Computed values

We ran PBEsol on LiH [Fm-3m] (+1% biaxial strain in the (001) plane) and found that its calculated smallest direct gap is 2.716 eV.
We ran WC on ordered RuGe0.25Si0.75 [#146] and found that its calculated smallest direct gap is 0.291 eV.
When AlScYN3 [#44] (+1.2% uniaxial strain along [001]) is calculated with LDA, the calculated smallest direct gap is 0.867 eV.
When ordered Ga0.25Al0.75N [#215] (+3.6% shear strain between [001] and [110]) is calculated with PBEsol0, the calculated smallest direct gap is 5.116 eV. Measurements on Ga0.25Al0.75N (alloy, P63mc) find a band gap of 5.2 eV (film, doped, 295 K, photoluminescence).
When TaZrCaKO6 [#216] is calculated with WC, the calculated smallest direct gap is 2.728 eV.
When Nb3N5 [Cmcm] (+2.4% uniaxial strain along [100]) is calculated with vdW-DF-C09, the calculated smallest direct gap is 0.917 eV.
We ran HSE06@PBE on ordered Sn0.5Ge0.5O2 [#65] (at 7.5 GPa) and found that its calculated smallest direct gap is 3.214 eV.
We ran PBE+D3(BJ) on AlInZn3O6 [#160] and found that its calculated smallest direct gap is 0.386 eV.